[SevenNet-0 (machine-learned potential)] In₃Al₂As₅ (Cm, monoclinic), (001)-plane biaxial strain: +1.5%, cell clamped out of plane: strain energy Es = 4.248 meV atom⁻¹, mean in-plane normal stress in the tension-positive convention = 1.625 GPa
[GGA-PBE] Co₆HfZr₂Si₆ (C2/m, monoclinic), uniaxially strained by -1.5% along [100]: near-Fermi-level density of states (DOS, window half-width ≈ 0.4 eV) = 0.599 states/eV per atom, strain energy Es = 2.670 meV atom⁻¹, uniaxial stress (tension positive) = -4.009 GPa
[HSE06@PBE] Au₂PbS₃ (Cc, monoclinic), uniaxially strained by -0.5% along [010]: calculated Eg^dir = 0.869 eV
[rSCAN] Mn2SiO4 (Fd-3m) (remark: not the ground state): total magnetic moment per atom = 1.4 Bohr magnetons per atom
[rVV10] SnReS₃Se (P3m1, trigonal), under 1.5 GPa pressure: volume strain εV = -3.594 %
[HSE] SiGe (P3m1): calculated Eg^dir = 1.405 eV
[GGA-PBE] ZnAl₂GeN₄ (Pm, monoclinic): directionally averaged hole effective mass (harmonic mean) = 0.717 m₀
[GGA-PBEsol] willemite-II Si3N4 (I-43d), at 8 GPa: lowest zone-centre optic mode frequency (negative when imaginary) = 270.6 1/cm
[HSEsol+SOC] rock salt sodium fluoride: calculated Eg^dir = 8.375 eV; vs experiment: band gap 11.5 eV
[r²SCAN] Hf₂ZrTi₂N₅ (Imm2, orthorhombic), -0.8% isotropic strain within the (100) plane: longest Ti bond length in the first coordination shell = 2.217 Å, ε⊥ (normal to the (100) plane) = 0.503 %
[GGA-PBE] TiMoC₂ (R-3m, rhombohedral), uniaxially strained by -1.2% along [0001]: near-Fermi-level density of states (DOS, window half-width ≈ 0.2 eV) = 0.343 states/eV per atom, mean Fermi velocity ⟨vF⟩ = 5.254 10⁵ m/s, strain energy Es = 2.193 meV atom⁻¹, uniaxial stress (tension positive) = -5.508 GPa
[r²SCAN] Si₂GeO₆ (C2, monoclinic), +1.6% isotropic strain within the (001) plane: strain energy Es = 1.146 meV atom⁻¹, mean in-plane normal stress in the tension-positive convention = 1.294 GPa
[LAK] LaYIn₂O₆ (P3m1, trigonal): atomic volume = 14 Å³/atom
[MS2] tin(II) oxide, freestanding sheet: calculated Eg^dir = 3.240 eV
[LDA] Al3P2As (P3m1): bulk modulus B0 = 85 GPa
[GGA-PBEsol] CuHgO₂ (P3m1, trigonal): near-Fermi-level density of states (DOS, window half-width ≈ 0.2 eV) = 0.786 states/eV per atom, mean Fermi velocity ⟨vF⟩ = 1.933 10⁵ m/s
[GGA-PBEsol] SnSi₄CGe₄ (Cm, monoclinic), +0.8% isotropic strain within the (001) plane: atomic volume = 20 Å³/atom
[r²SCAN] HgAl₅ (P-6m2, hexagonal): near-Fermi-level density of states (DOS, window half-width ≈ 0.2 eV) = 0.388 states/eV per atom
[revPBE] TlAlAs₂ (P4/mmm, tetragonal), under 3 GPa pressure (remark: doubtful): near-Fermi-level density of states (DOS, window half-width ≈ 0.2 eV) = 0.387 states/eV per atom
[PBE+D3(BJ)] ReMo₃S₄Se₄ (Pm, monoclinic): near-Fermi-level density of states (DOS, window half-width ≈ 0.4 eV) = 0.272 states/eV per atom
[PET-OMAD-S+D3(BJ) (machine-learned potential)] high quartz (silicon(IV) oxide), under 5 GPa pressure: atomic volume = 13 Å³/atom; vs experiment: SiO2 (P6222) at ambient pressure: volume 13.23 Å³/atom (diffraction)
[PET-MAD-S 1.6 (machine-learned potential)] hafnium(III) nitride (P6₃/mmc, hexagonal), pressure: 5 GPa, input prototype: NiAs: atomic volume = 12 Å³/atom; vs experiment: HfN (Fm-3m) at ambient pressure: volume 11.53 Å³/atom (diffraction)
[GGA-PBEsol] RuPdGe₂ (P2₁, monoclinic): unit-cell parameter a = 4.837 Å, unit-cell edge length b = 4.867 Å, lattice parameter c = 4.901 Å, volumetric mass density = 10.16 g/cm³, average nearest-neighbor distance = 2.496 Å, ∠(a, c) of the conventional cell = 91.51 deg
[LDA] H2FeO2, sheet, +1% biaxial strain in its plane (remark: without LO-TO splitting): highest Γ-point phonon frequency = 3586 1/cm